Computed values

Crystal & Space group & Case & Method & Remark & Result & measured \\
\hline
Ga$_4$Co$_2$Hf$_3$ & P3 & neutral Co vacancy (next to 3 Ga and 6 Hf), 27-atom simulation cell & DFT-r2SCAN & - & average outward breathing displacement of the defect's nearest neighbours 0.015 Å; displacement d$_{max}$ of the most displaced host atom 0.125 Å & - \\
WV$_2$TiN$_2$(100) surface & Imm2 & thickness t = 7.9 Å & DFT-HSE06 & - & calculated electronic band gap 0.00 eV & - \\
NaLi2AsO4 & Pmn21 & Cl(O) defect (site 2 of 3), substituted fraction x = 1/16 & r2SCAN+D3(BJ) & - & total spin moment per cell 1 Bohr magnetons; largest local magnetic moment (spin contribution) 0.165 Bohr magnetons & - \\
FeAl & Pm-3m & - & HSEsol & - & near-Fermi-level density of states (DOS, window half-width ≈ 0.4 eV) 0.754 states/eV per atom; spin polarization P close to the Fermi level -83.36 %; largest local magnetic moment (spin contribution) 0.991 Bohr magnetons & ordered moment = 0 μB (for Fe) \\
Sc3CuAl2 & - & (101) film, about 12 Å thick ({310} on the underlying cubic axes), with Ga for the outermost Al & DFT-HSE06 & - & near-Fermi-level density of states (DOS, window half-width ≈ 0.2 eV) 0.394 states/eV per atom & - \\
Cu3Au-type Mn$_3$Sb & - & - & DFT-HSE06 & - & near-Fermi-level density of states (DOS, window half-width ≈ 0.2 eV) 0.830 states/eV per atom; spin polarization P close to the Fermi level -72.86 %; largest local magnetic moment (spin contribution) 4.152 Bohr magnetons & - \\
MnZnY$_2$O$_6$ & C2/m & substitutional vanadium impurity at the Mn site, substituted fraction x = 1/4 & r2SCAN+rVV10 & - & total spin moment per cell 10 Bohr magnetons; largest local magnetic moment (spin contribution) 2.626 Bohr magnetons & - \\
Zn$_2$HgCd$_3$Se$_6$ & Cm & neutral Se vacancy (next to 1 Cd, 1 Hg and 2 Zn), 36-atom simulation cell & DFT-HSE06 & - & average outward breathing displacement of the defect's nearest neighbours -0.089 Å; displacement d$_{max}$ of the most displaced host atom 1.311 Å & - \\
Au$_2$Ba$_5$O$_8$ & I4/mmm & - & DFT-r2SCAN & - & cell parameter a 8.666 Å; lattice parameter c 7.005 Å & - \\
BaCuO2 & P4/mmm & neutral O vacancy, 32-atom cell & r2SCAN+D4 & - & near-Fermi-level density of states (DOS, window half-width ≈ 0.4 eV) 0.195 states/eV per atom & - \\
AlB2-type NbB2 & P6/mmm & Re substituting for Nb, 1 in 8 & DFT-r2SCAN & - & cell parameter a 3.086 Å; lattice parameter c 3.325 Å; avg. dopant–NN distance (12 neighbors) 2.429 Å; relative change in volume per atom -0.964 % & - \\
ordered Sn$_{0.5}$Si$_{1.5}$S$_3$ & R3 & - & AK13 & - & hole conductivity effective mass (directional harmonic mean) 0.940 m_e & - \\
Ag$_3$CuZn$_4$ & R$\bar{3}$m & - & DFT-r2SCAN & - & K$_0$ 109 GPa & - \\
CuKTe & P6$_3$/mmc & neutral He interstitial, 24-atom simulation cell & DFT-r2SCAN & - & displacement d$_{max}$ of the most displaced host atom 0.229 Å & - \\
GaZr$_2$N(11$\bar{2}$0) surface & R3m & thickness t = 9.7 Å & DFT-PBEsol & - & calculated electronic band gap 0.00 eV & - \\
SbGaO$_2$Se & P4mm & - & DFT-HSE06 & - & calculated electronic band gap 1.59 eV & - \\
LaYO3 & Imma & Ca substituting for La, 1 in 6 & DSH & doubtful & calculated largest spacing between adjacent energy levels near the Fermi level 3.066 eV & - \\
Pb$_3$Ba & R$\bar{3}$m & - & DFT-r2SCAN & - & cell parameter a 7.423 Å; lattice parameter c 25.81 Å; density 9.211 g cm⁻³; mean NN distance 3.383 Å; separation of the closest pair of atoms 3.186 Å & a = 7.287, c = 25.77 Å (hR9), density = 9.62 g/cm³ (Mg3In type, single crystal, X-ray density, single-crystal X-ray diffraction) \\
ZnAgCr$_4$S$_8$ & I$\bar{4}$m2 & neutral Zn-on-Cr antisite, 28-atom supercell, elemental reference states & DFT-r2SCAN & doubtful: it includes the strain energy of another functional's geometry & formation enthalpy 2.06 eV & - \\
MgPd2Sb & Fm-3m & (110) surface, 4.6 Å film & DFT-HSE06 & - & near-Fermi-level density of states (DOS, window half-width ≈ 0.2 eV) 0.364 states/eV per atom & - \\
Sn$_2$Cu$_2$As$_3$Sb & C2 & - & DFT-PBEsol & - & enthalpy of formation 0.04 eV atom⁻¹ & - \\
AlZr$_4$C$_2$Sb & P$\bar{6}$m2 & - & PET-MAD-S 1.6 (machine-learned potential) & - & c$_{44}$ 96.33 GPa; Hill-averaged Poisson ratio 0.212; polycrystalline P-wave velocity 6.205 km s⁻¹; polycrystalline transverse sound velocity 3.752 km s⁻¹; Θ$_D$ (elastic) 474.3 K & - \\
AlGaTe5 & Cmc21 & - & rev-vdW-DF2 & - & E$_{mix}$ (ref. Ga$_2$Te$_5$ and Al$_2$Te$_5$, both Cmc21) -0.637 meV atom⁻¹ & - \\
ordered Cr$_3$Sn$_{0.25}$Si$_{0.75}$ & Fm$\bar{3}$ & - & HISS & - & cell volume per atom 11.4 Å^3/atom & - \\
brucite-type H$_2$CoO$_2$ & - & 2D sheet, 2-layer & DFT (LDA) & - & near-Fermi-level density of states (DOS, window half-width ≈ 0.2 eV) 0.873 states/eV per atom; spin polarization P close to the Fermi level -99.94 %; largest local magnetic moment (spin contribution) 2.550 Bohr magnetons & - \\
Be2Zn3SSe4 & I-4m2 & - & DFT-PBEsol & - & K$_0$ 73 GPa & - \\
SnGe$_2$SiSe$_4$S$_4$ & P2 & - & DFT-r2SCAN & - & enthalpy of formation -0.44 eV atom⁻¹ & - \\
In$_3$ZnAsTe$_4$ & P1 & substitutional Ga impurity at the Zn site, substituted fraction x = 1/4 & PET-OMAD-S (machine-learned potential) & - & substitutional energy 0.16 eV & - \\
Nb$_2$TaSi$_2$(101) surface & P4/mbm & thickness t = 12.3 Å & r2SCAN+SOC & - & work function φ 3.87 eV & - \\
AuAgPd$_4$Cr$_2$ & I4/mmm & - & HISS & - & calculated electronic band gap 0.00 eV & - \\
CdSe & Fm-3m & - & optB86b-vdW & - & calculated energy gap between occupied and unoccupied states 0.000 eV & - \\
AlB2-type MnB$_2$ & - & substitutional Be impurity at the Mn site, substituted fraction x = 1/8 & vdW-DF2 & - & near-Fermi-level density of states (DOS, window half-width ≈ 0.4 eV) 0.333 states/eV per atom; spin polarization P close to the Fermi level 0.27 %; total spin moment per cell 4.332 Bohr magnetons; largest local magnetic moment (spin contribution) 2.438 Bohr magnetons & - \\